Calculated properties

When unstrained FLi (Fm-3m) is measured, the highest zone-centre phonon is 305.2 cm⁻¹. When rock-salt FLi (-0.8% uniaxial deformation along [001]) is calculated with DFT-LDA (remark: without LO-TO splitting), the maximum zone-center phonon frequency (no LO-TO splitting) is 375 cm⁻¹.

We ran MACE-MPA-0 (machine-learned potential) on cubic AsCr6Si (Pm-3, No. 200) (remark: without LO-TO splitting) and found that its maximum zone-center phonon frequency (no LO-TO splitting) is 322 cm⁻¹.

When trigonal Ga5GePb2 (P3m1, No. 156) is calculated with PET-MAD-S 1.6 (machine-learned potential) (remark: without LO-TO splitting), the maximum zone-center phonon frequency (no LO-TO splitting) is 286 cm⁻¹.

When tetragonal MgO3Zn2 (I-4m2, No. 119) is calculated with GGA-PBEsol (remark: without LO-TO splitting), the maximum zone-center phonon frequency (no LO-TO splitting) is 579 cm⁻¹.

When cubic AgLu2Tl (Fm-3m, No. 225) (at 3 gigapascals) is calculated with PET-MAD-S 1.6 (machine-learned potential) (remark: without LO-TO splitting), the maximum zone-center phonon frequency (no LO-TO splitting) is 113 cm⁻¹.

Measurements on unstrained FeSi (cubic B20, P213) find a highest zone-centre phonon of 436 cm⁻¹ (Raman scattering). When ε-FeSi (P213) (+1.6% biaxial strain in the (001) plane) is calculated with SevenNet-l3i5 (machine-learned potential) (remark: without LO-TO splitting), the maximum zone-center phonon frequency (no LO-TO splitting) is 383 cm⁻¹.

Measurements on unstrained NNaO2 (Imm2) find a highest zone-centre phonon of 1327 cm⁻¹ (powder, Raman). We ran GGA-PBEsol on ferroelectric NNaO2 (+1.6% uniaxial deformation along [010]) (remark: without LO-TO splitting) and found that its maximum zone-center phonon frequency (no LO-TO splitting) is 1336 cm⁻¹.

We ran DFT-LDA on a nanosheet of Br3Cr (remark: without LO-TO splitting) and found that its maximum zone-center phonon frequency (no LO-TO splitting) is 320 cm⁻¹.

We ran DFT-LDA on trigonal AlAsGaSb (P3m1, No. 156) (under biaxial strain of +1.6% in the (0001) plane, other dimensions fixed) (remark: without LO-TO splitting) and found that its maximum zone-center phonon frequency (no LO-TO splitting) is 315 cm⁻¹.

When tetragonal As3Ga2In (I-4m2, No. 119) (-0.8% (001) biaxial strain) is calculated with GGA-PBEsol (remark: without LO-TO splitting), the maximum zone-center phonon frequency (no LO-TO splitting) is 254 cm⁻¹.

We ran GGA-PBEsol on MgZnO2 (P4/mmm) (+0.75% biaxial strain in the (001) plane) (remark: without LO-TO splitting) and found that its maximum zone-center phonon frequency (no LO-TO splitting) is 507 cm⁻¹.

We ran GGA-PBE on SnC7 (P-43m) (remark: without LO-TO splitting) and found that its maximum zone-center phonon frequency (no LO-TO splitting) is 1149 cm⁻¹.